formula & symmetry & system & theory & remark & result & experiment \\
\hline
C$_2$F$_6$O$_3$ & #2 & pressure: 4.5 GPa & HSE06+D3(BJ) & - & atomic volume 10 A^3/atom & C2F6O3 (P-1) at ambient pressure: volume 12.73 Å³/atom (diffraction) \\
Cs$_2$GaScTe$_4$ & #5 & - & DD-RSH-CAM & - & calculated min. direct gap 3.412 eV & - \\
AlB$_4$N$_5$ & #82 & (001) in-plane biaxial strain of +1.5% & r²SCAN & - & (001) out-of-plane strain -0.930 % & - \\
indium(III) antimonide-IV & #63 & - & HSE & - & atomic volume 28 A^3/atom & InSb (F-43m): volume 33.85 Å³/atom (diffraction) \\
C$_6$Ca & #166 & - & r²SCAN & - & e-ph resistivity at 300 K (I ∥ ab) 13.23 μΩ-cm; phonon contribution to the c-axis resistivity at 300 K 59.04 μΩ-cm; λ$_{ep}$ 0.847; mean free path of electrons at 300 K 7.565 nm & resistivity 46 μΩ cm (in the basal plane, 300 K, dc four-probe), electron–phonon coupling constant 0.6 (by McMillan's formula, McMillan formula) \\
Al$_3$As$_3$GaSb & #8 & - & r²SCAN & - & atomic volume 24 A^3/atom & - \\
Ir$_3$Nb$_2$ & #71 & - & r²SCAN & - & lowest zone-centre optic mode frequency (negative when imaginary) 87.67 cm-1 & - \\
CaMo$_2$O$_4$ & #141 & +3.6% strain along the [100] axis, no transverse cell relaxation & HSE & - & average nearest-neighbour interatomic distance 2.144 Å; d$_{min}$(Mo–first shell) 2.117 Å; distance from molybdenum to the furthest atom in its first coordination sphere 2.178 Å & - \\
AuRbS$_2$ & #127 & - & PET-MAD-S 1.6+D3(BJ) (machine-learned potential) & - & single-crystal elastic constant C44 13.98 GPa; ν (Hill average) 0.273; polycrystalline P-wave velocity 3.114 km/s; polycrystalline shear wave velocity 1.740 km/s; Debye temperature (elastic) 194.8 K & - \\
Mn2AlPd9 & P-3m1 & - & GGA-PBEsol & - & atomic volume 14 A^3/atom & - \\
HfZnNi & I4mm & - & optPBE-vdW & - & formation energy per atom -0.3 eV/atom & - \\
2H-tin(IV) sulfide & #164 & +1.5% [0001]/[11$\bar{2}$0] shear strain & sX-LDA & - & calculated min. direct gap 2.445 eV; strain-induced change in total energy 0.163 meV/atom; stress in shear 0.129 GPa & unstrained SnS2 (CdI2 type, P-3m1): smallest direct gap 2.88 eV (single crystal, forbidden direct transitions, optical absorption) \\
CdSTe$_2$Zn$_2$ & #119 & uniaxial strain ε = +3% along [001] & Stillinger-Weber (force field) & - & strain-induced change in total energy 3.560 meV/atom; uniaxial stress (tension positive) 1.436 GPa & - \\
fluorite-type strontium chloride & - & (111) in-plane biaxial strain of +1.2% & G0W0+BSE & - & electron–hole binding energy of the lowest direct excitonic state 0.786 eV; 589 nm refractive index with excitonic contributions included 1.784 & unstrained SrCl2 (Fm-3m): refractive index 1.6 \\
CoMo$_3$Rh$_2$ & #187 & pressure: 8 GPa & PBEsol+SOC & - & DOS within ~0.2 eV of E$_F$ 0.950 states/eV per atom; maximum local spin moment 0.455 μB; maximum absolute site-resolved orbital moment m$_{orb}$ 0.034 μB & - \\
Ag$_2$MgSrZn$_2$ & #164 & - & HISS & without LO-TO splitting & highest phonon wavenumber at q = 0 (without LO–TO splitting) 206 cm-1 & - \\
CuSn & #191 & - & GGA-PBEsol & - & lowest zone-centre optic mode frequency (negative when imaginary) 30.67 cm-1 & - \\
BrCd$_2$Cl$_5$Fr$_2$ & #38 & - & r²SCAN & - & atomic volume 32 A^3/atom & - \\
B$_2$Na$_2$O$_6$Zr & #166 & - & optB88-vdW & - & calculated min. direct gap 3.392 eV & - \\
CoNiRh$_2$ & #119 & fixed CoRh$_2$Pt cell & LDA & - & net magnetic moment μ 0.8 μB/atom & - \\
germanium(II) oxide & #198 & - & GGA-PBEsol & - & calculated bandgap energy 2.5 eV & - \\
Al$_4$As$_2$PSb & #82 & - & HSE & - & formation energy per atom -0.5 eV/atom & - \\
Br$_6$Ca$_2$InK & #146 & - & PET-MAD-S 1.6 (machine-learned potential) & - & formation energy per atom -2.0 eV/atom & - \\
GaIn$_3$Sc$_4$Sr$_4$ & #107 & uniaxial strain ε = +1% along [110] & optB88-vdW & - & DOS within ~0.4 eV of E$_F$ 0.740 states/eV per atom & - \\